First-principles data

Ca2Gd4Al7Si3O23N [C2], site: Gd1 | a calculation of Ce³⁺'s light (r²SCAN+U ΔSCF and a learned potential's force constants) | width of each of Ce³⁺'s two emission bands at 300 K 289 meV
LaAlBr6 [P-1] | a calculation of Ce³⁺'s light (r²SCAN+U ΔSCF and a learned potential's force constants) | width of each of Ce³⁺'s two emission bands at 300 K 158 meV